Simulation summary

Calculations on Cs3Cd2Cl2F5 in #139 with DFT (PBEsol) yield a volume of 22.2 Å³/atom.

Calculations on SrSnAs2O6 in #148 with DFT (r2SCAN) yield a volume of 14.4 Å³/atom.

Experimentally, UCoAs2 (P4/nmm) has a volume of 17.95 Å³/atom (diffraction). With DFT (r2SCAN), we obtain for UCoAs2 in P4/nmm a volume of 18.1 Å³/atom.

Calculations on LuO(OH) in #11 with DFT (r2SCAN) yield a volume of 10.3 Å³/atom.

Experimentally, RhPb2 (I4/mcm) has a volume of 21.64 Å³/atom (diffraction). Calculations on RhPb2 in I4/mcm with DFT (PBE) yield a volume of 22.9 Å³/atom.

With r²SCAN+rVV10, we obtain for Pd3H4 in Fm-3m a volume of 9.9 Å³/atom.

With DFT (r2SCAN), we obtain for the Lu-Ac-Ir compound Lu3AcIr4 in #123 a volume of 20.1 Å³/atom.

When Ag2Cr2O7 (P-1) is measured, the volume is 13.74 Å³/atom (diffraction). With r²SCAN+U, we obtain for silver chromium oxide (Ag2Cr2O7) in #2 a volume of 13.7 Å³/atom.

Calculations on GdZnPO in R-3m with r²SCAN+rVV10 yield a volume of 16.6 Å³/atom.

With DFT (r2SCAN), we obtain for the Lu-Pt compound Lu3Pt in #62 a volume of 25.3 Å³/atom.

Calculations on Ba3Re2Os4P6 in I4/mmm with DFT (r2SCAN) yield a volume of 20.3 Å³/atom.

Calculations on the Au-In-Ga-Pb compound Au2InGa2Pb in #160 with r²SCAN+rVV10 yield a volume of 22.3 Å³/atom.

With DFT (r2SCAN), we obtain for KNa2PO4 in #121 a volume of 13.8 Å³/atom.

With DFT (r2SCAN), we obtain for dysprosium iron silicide (DyFe2Si2) in #139 a volume of 15.5 Å³/atom.

As measured, InNbO4 (P2/c) has a volume of 11.96 Å³/atom (diffraction). With r²SCAN+rVV10, we obtain for monoclinic InNbO4 a volume of 12.0 Å³/atom.

Calculations on HfNF in #166 with r²SCAN+rVV10 yield a volume of 11.4 Å³/atom.

With r²SCAN+rVV10, we obtain for calcium nickel germanide (CaNiGe3) in #107 a volume of 17.9 Å³/atom.

With DFT (r2SCAN), we obtain for molybdenum arsenide (Mo5As4) in #87 a volume of 16.9 Å³/atom.

With DFT (r2SCAN), we obtain for zirconium iridium silicide (ZrIr2Si2) in #139 a volume of 15.5 Å³/atom.

As measured, Cd2P3Cl (Cc) has a volume of 22.13 Å³/atom (diffraction). Calculations on Cd2P3Cl in C2/c with r²SCAN+rVV10 yield a volume of 22.2 Å³/atom.

Calculations on lithium magnesium beryllium nitride (LiMgBe3N3) in #166 with DFT (r2SCAN) yield a volume of 7.4 Å³/atom.

With DFT (r2SCAN), we obtain for yttrium tantalum carbide (YTaC2) in #227 a volume of 13.2 Å³/atom.

Experiment gives K2VO2(PO4) (P21/c) a volume of 16.20 Å³/atom (296 K, diffraction). With DFT (r2SCAN), we obtain for K2VO2(PO4) in #7 a volume of 15.4 Å³/atom.

With DFT (r2SCAN), we obtain for the Ba-Pt-Hg compound BaPtHg in #129 a volume of 27.7 Å³/atom.